Simulation summary

trigonal Nb-Ru-Mo compound Nb3Ru2Mo4 (space group P-3m1) / PBEsol / average volume per atom 15.5 Å3/atom
hexagonal NbS (niobium sulfide) (space group P-6m2), biaxially strained by +2% in the (10-10) plane / HSE06 / average volume per atom 15.6 Å3/atom; vs measured: unstrained NbS (P-6m2): volume = 15.55 Å³/atom (diffraction)